Task: estimate the HSE06 hybrid DFT result for magnesium gallium selenide (MgGa$_{2}$Se$_{4}$) in P$\bar{4}$2m (remark: without LO-TO splitting).
Answer: highest zone-center phonon frequency 295 cm-1

Q: What does r2SCAN meta-GGA give for Sr$_{2}$NiSi$_{3}$ in Pmm2?
A: The formation energy is -0.54 eV/atom.

Q: What does r2SCAN50 give for HgSb$_{2}$S$_{4}$ in C2/m?
A: The calculated band gap is 4.18 eV.

Task: estimate the r2SCAN meta-GGA result for Li2O in P42/mnm (-2.4% biaxial strain in the (110) plane).
Answer: lattice constant a 4.240 Å, lattice constant c 2.987 Å, density 1.849 g/cm³, mean distance to the nearest neighbour 1.857 Å, shortest distance from O to its first shell of neighbours 1.839 Å and longest distance from O to its first shell of neighbours 1.898 Å
In the lab, unstrained Li2O (Fm-3m) shows a density of 2 g/cm³ (293 K).

Q: What does PBE0 give for Cu2NiSiO4 in P2/m (remark: without LO-TO splitting)?
A: The highest zone-center phonon frequency is 806 cm-1.

Task: estimate the HSE06 hybrid DFT result for Nb$_{6}$Cu$_{3}$Ag in Amm2 (biaxially strained by -0.75% in the (010) plane).
Answer: volume 16.0 Å³/atom

Q: What does DFT-LDA give for NaCuS in P6$_{3}$/mmc?
A: The elastic constant C13 is 22.33 GPa, the elastic constant C33 is 52.55 GPa, the elastic constant C44 is 18.90 GPa, the Poisson's ratio (Hill average) is 0.279, the longitudinal speed of sound in a polycrystal is 5.003 km/s and the transverse speed of sound in a polycrystal is 2.770 km/s.

Task: estimate the GGA-PBEsol result for double perovskite Ba$_{2}$ScNbO$_{6}$.
Answer: volume 13.7 Å³/atom

Task: estimate the GGA-PBEsol result for BaPtSeO$_{6}$ in P312.
Answer: elastic Debye temperature 355.0 K

Q: What does r2SCAN meta-GGA give for Sc$_{2}$MnIr$_{2}$Sn in P$\bar{3}$m1?
A: The net magnetic moment is 0.70 μB/atom.

Q: What does r2SCAN+D3(BJ)-ATM give for LuSbO$_{4}$ in C2/c?
A: The formation energy is -2.60 eV/atom.

Task: estimate the r2SCAN meta-GGA result for Ag2CdGeS2Te2 in C2.
Answer: mean electron effective mass 0.10 m_e

Task: estimate the optB88-vdW result for tetragonal GeS2 in I-42d (remark: doubtful: it includes the strain energy of another functional's geometry).
Answer: formation energy -0.43 eV/atom
In the lab, GeS2 (P21/c) shows a formation enthalpy of -125 kJ/mol (at 298 K, by fluorine bomb calorimetry).

Task: estimate the r2SCAN meta-GGA result for Pb$_{3}$ZnSeTe$_{3}$ in Amm2 (remark: without LO-TO splitting).
Answer: highest zone-center phonon frequency 150 cm-1

Q: What does r2SCAN meta-GGA give for FeMo$_{2}$Mn in F$\bar{4}$3m?
A: The density of states within about 0.2 eV of the Fermi level is 0.907 states/eV per atom, the mean Fermi velocity is 3.278 10⁵ m/s, the spin polarisation near the Fermi level is 35.17 % and the largest spin moment on one atom is 2.683 μB.

Task: estimate the GGA-PBEsol result for HgZn$_{7}$S$_{6}$Te$_{2}$ in P3m1 (biaxially strained by +1% in the (0001) plane).
Answer: energy relative to the unstrained cell 1.644 meV/atom and mean in-plane stress, positive in tension 1.196 GPa

Task: estimate the OFR2 result for FeIr4 in R-3m.
Answer: net magnetic moment 0.54 μB/atom

Task: estimate the PET-OMat-S (machine-learned potential) result for ordered Ta$_{0.25}$Nb$_{0.75}$Mo in Pmmm.
Answer: lowest optical phonon at the zone centre (negative if imaginary) 84.09 cm⁻¹

Task: estimate the HSE06 hybrid DFT result for Sc$_{2}$BiSbO$_{8}$ in Immm.
Answer: volume 12.3 Å³/atom

Q: What does rev-vdW-DF2 give for SnSTe in C2/m (biaxially strained by +1.6% in the (100) plane) (remark: without LO-TO splitting)?
A: The highest zone-center phonon frequency is 251 cm-1.

Task: estimate the GGA-PBEsol result for Zr$_{2}$BTe in R$\bar{3}$m.
Answer: elastic Debye temperature 417.9 K

Task: estimate the HSE06 hybrid DFT result for WPd2Ag in P4/mmm.
Answer: volume 15.5 Å³/atom

Task: estimate the MACE-MPA-0 (machine-learned potential) result for KNaLiP in R3m.
Answer: bulk modulus 20 GPa

Task: estimate the HSE06 hybrid DFT result for CsNaPH in P3m1.
Answer: calculated smallest direct gap 2.026 eV and hole mass (harmonic mean over directions) 1.383 m_e